DFT results

alpha-silver aluminum oxide by WC => calculated smallest direct gap 2.922 eV
barium copper oxide BaCu2O2 [I41/amd], +3% (110) biaxial strain, out-of-plane dimension fixed by HSEsol => calculated smallest direct gap 2.797 eV
BrCl2F3Si [Cmce], at p = 0.5 GPa by DFT-LDA => calculated smallest direct gap 2.344 eV
cesium silver sulfide CsAgS3 [C2/c], (001) in-plane biaxial strain of +2% by MS0 => calculated smallest direct gap 2.316 eV
hafnium zirconium oxide Hf3ZrO8 [P-4m2], using the Hf3TiO8 cell parameters by TPSS => calculated smallest direct gap 4.636 eV
lead zinc oxide PbZn7O8 [P3m1], +4.5% (0001) biaxial strain, out-of-plane dimension fixed by GGA-PBEsol => calculated smallest direct gap 1.796 eV
titanium tin platinum sulfide Ti2SnPtS8 [P3m1] by MN15 => calculated smallest direct gap 2.758 eV
C4H8Cl2N8Zn [P21/c] by DD-RSH-CAM => calculated smallest direct gap 8.017 eV
silver scandium gallium sulfide Ag2ScGaS4 [I-42m] by GW (G0W0 from r²SCAN) => calculated smallest direct gap 2.732 eV
HfO2 [Pbcn] by DD-RSH-CAM => calculated smallest direct gap 7.563 eV [lab value: HfO2 (monoclinic, P21/c): smallest direct gap 5.61 eV (powder, 300 K, diffuse reflectance)]
Sn3GeSe4 [R3m], +1% uniaxial strain along [0001], other dimensions held by r²SCAN => calculated smallest direct gap 0.260 eV
potassium sodium niobium oxide K3NaNb4O12 [Im-3m], -3.6% (111) biaxial strain, out-of-plane dimension fixed by M11 => calculated smallest direct gap 8.524 eV
Al4As3Ga2P3 [Pm], (001) in-plane biaxial strain of -1% by HSE06@PBE => calculated smallest direct gap 1.979 eV
InI (indium monoiodide) [Fm-3m] by LMBJ => calculated smallest direct gap 1.838 eV
6H-SiC [P63mc], +3.6% shear strain between [11-20] and [1-100] by HSE => calculated smallest direct gap 4.036 eV, hole mass (harmonic mean over directions) 0.622 m_e, energy relative to the unstrained cell 8.561 meV/atom, shear stress 7.419 GPa [lab value: unstrained SiC (6H, P63mc): hole mass 1 m_e (single overall value); unstrained SiC (cubic, F-43m): smallest direct gap 6.0 eV (300 K)]
C5H5ClIN [P21/m], uniaxially strained by -0.75% along [001] by r²SCAN+D4 => calculated smallest direct gap 2.383 eV
AgBC4N4 (silver tetracyanoborate) [P-43m], (001) in-plane biaxial strain of -0.8% by DFT-LDA => calculated smallest direct gap 4.366 eV
CsKMg2BiSb [Aem2] by optPBE-vdW => calculated smallest direct gap 0.781 eV
Al3CuP2S2 [P-4m2] by HSE => calculated smallest direct gap 2.271 eV, shear modulus (Hill average) 42.13 GPa, Young's modulus (Hill average) 108.5 GPa, elastic constant C11 157.9 GPa, elastic constant C12 37.39 GPa, elastic constant C13 64.92 GPa
zinc tin phosphide ZnSnP14 [Pnma], uniaxial strain ∥ [010]: +3%, transverse dimensions constant by TASK => calculated smallest direct gap 1.716 eV [lab value: unstrained ZnSnP14 (Pnma): band gap 1.6 eV]
Cd2Mg5S4Se3 [R3m] by DFT-LDA => calculated smallest direct gap 1.428 eV
calcium aluminum zirconium oxide CaAl2ZrO6 [P4/mmm] by HSEsol => calculated smallest direct gap 3.872 eV
CdSn3S3Se [R3m] by HSE => calculated smallest direct gap 0.396 eV
C4H16Cl6N2Pt [Immm] by r²SCAN+D3(BJ) => calculated smallest direct gap 2.476 eV
sodium silver scandium chloride NaAg2ScCl6 [R3] by DD-PBE0 => calculated smallest direct gap 5.081 eV
Hg3S2Se4Zn3 [Cm] by HSEsol => calculated smallest direct gap 0.979 eV
antifluorite magnesium methanide, (001) in-plane biaxial strain of -1.5% by DD-r²SCANH => calculated smallest direct gap 2.788 eV
cubic tungstic oxide, at p = 5 GPa by GGA-PBEsol => calculated smallest direct gap 1.688 eV [lab value: WO3 (P21/c) at ambient pressure: smallest direct gap 3.5 eV (direct optical gap, photoelectrochemical)]
SbTeBr [P3m1] by DD-RSH-CAM => calculated smallest direct gap 1.269 eV, median energy of the optical transitions 3.674 eV
barium yttrium lithium selenide BaYLiSe3 [P21/m] by TASK => calculated smallest direct gap 2.710 eV
C6H14O5 [C2], at 1.5 GPa by DD-r²SCANH => calculated smallest direct gap 10.22 eV
lead hafnium zirconium oxide Pb2HfZrO6 [P4/mmm], using the Pb2HfTiO6 cell parameters by HSE => calculated smallest direct gap 3.436 eV